First-principles data

YIn<sub>3</sub>N<sub>4</sub> (P-43m, #215) by HSE06 -> calculated band gap 1.6 eV
β-cristobalite SiO<sub>2</sub> (I-42d, #122) by MS2 -> calculated band gap 6.2 eV [measured: SiO2 (amorphous, fused silica): band gap 9.0 eV (298 K)]
KAl<sub>2</sub>NbO<sub>6</sub> (R3, #146) by HSE06 -> calculated band gap 4.6 eV
Ir<sub>5</sub>Tl (Cmmm, #65), at the lattice parameters of Pt<sub>5</sub>Tl by HISS -> calculated band gap 0.0 eV
BaAgSn<sub>3</sub> (I4mm, #107) by HISS -> calculated band gap 0.0 eV
In2Y6Ga3Si (I4mm) by r2SCAN+SOC -> calculated band gap 0.0 eV
Zr<sub>2</sub>Ag<sub>3</sub>Ge (Pmm2, #25) by HSE12s -> calculated band gap 0.0 eV
SnO (Pmn21), +0.75% shear strain between [100] and [010] by GLLB-SC -> calculated band gap 2.6 eV [measured: unstrained SnO (P4/nmm): band gap 0.7 eV (indirect, optical absorption)]
AgCo<sub>4</sub>Sn (F-43m, #216) by r2SCAN -> calculated band gap 0.0 eV
NiCd<sub>2</sub>Zn<sub>3</sub>O<sub>6</sub> (R3, #146) by HISS (remark: doubtful) -> calculated band gap 2.2 eV
MgAl<sub>2</sub>Ge<sub>2</sub> (P-3m1, #164) by HSE06 -> calculated band gap 0.0 eV
Ti2VSi3 (Amm2), at 4 GPa by PBEsol -> calculated band gap 0.0 eV
TaHfMoS<sub>6</sub> (P3m1, #156), at the lattice parameters of TaTiMoS<sub>6</sub> by rVV10 -> calculated band gap 0.0 eV
YPtAs (P-6m2, #187) by HSEsol -> calculated band gap 0.0 eV
V2In (I4/mmm), -2% biaxial strain in the (001) plane by N12 -> calculated band gap 0.0 eV
PtPd<sub>5</sub>GeSi<sub>2</sub> (Amm2, #38) by r2SCAN -> calculated band gap 0.0 eV
Ba<sub>2</sub>WAlO<sub>6</sub> (Fm-3m, #225) by LDA -> calculated band gap 0.0 eV
Rh4Bi4Se3S (R3), +1.6% uniaxial strain along [11-20] by HSE06 -> calculated band gap 0.7 eV
LaLuAg<sub>2</sub>Cu<sub>2</sub>Zn<sub>6</sub> (Imm2, #44), (010) plane strained biaxially by +1.6%, remaining dimensions unchanged by r2SCAN+SOC -> calculated band gap 0.0 eV
VNbC<sub>2</sub> (P-6m2, #187) by HISS -> calculated band gap 0.0 eV
Ti<sub>3</sub>Sn (Pm-3m, #221) by HISS -> calculated band gap 0.0 eV
Nb<sub>2</sub>Mo<sub>3</sub> (R-3m, #166) by PBEsol -> calculated band gap 0.0 eV
AlAs, (110) biaxial strain, ε = -0.75% by evGW0@r2SCAN -> calculated band gap 2.2 eV [measured: unstrained AlAs (F-43m): band gap 2.16 eV]
InAlBP<sub>3</sub> (Pmn2<sub>1</sub>, #31) by B1WC -> calculated band gap 1.3 eV
chalcopyrite ZnSnAs<sub>2</sub>, -2.4% [001] uniaxial strain by HSE06 -> calculated band gap 0.6 eV [measured: unstrained ZnSnAs2 (I-42d): band gap 0.75 eV]
InS (Pnnm, #58) by LAK -> calculated band gap 2.1 eV [measured: band gap 2.11 eV (orthorhombic, single crystal, 10 K, optical absorption)]
HgGaBr<sub>4</sub> (P-1, #2) by HSE06+D3(BJ) -> calculated band gap 3.4 eV
CaIn<sub>2</sub>Ge<sub>2</sub> (P-3m1, #164) by optB88-vdW -> calculated band gap 0.0 eV
Cs3K3TeS2Se3 (R3) by r2SCAN -> calculated band gap 1.3 eV
TlInCd<sub>2</sub>F<sub>4</sub>Cl<sub>2</sub> (I4mm, #107), P = 1 GPa by evGW0@PBEsol -> calculated band gap 3.5 eV
Sr<sub>4</sub>N<sub>2</sub>HI (R-3m, #166), at the lattice parameters of Ba<sub>4</sub>N<sub>2</sub>HI by HSE06 -> calculated band gap 2.4 eV
Rh2ZnAl (Fm-3m), -1% uniaxial strain along [001] by SOGGA11 -> calculated band gap 0.0 eV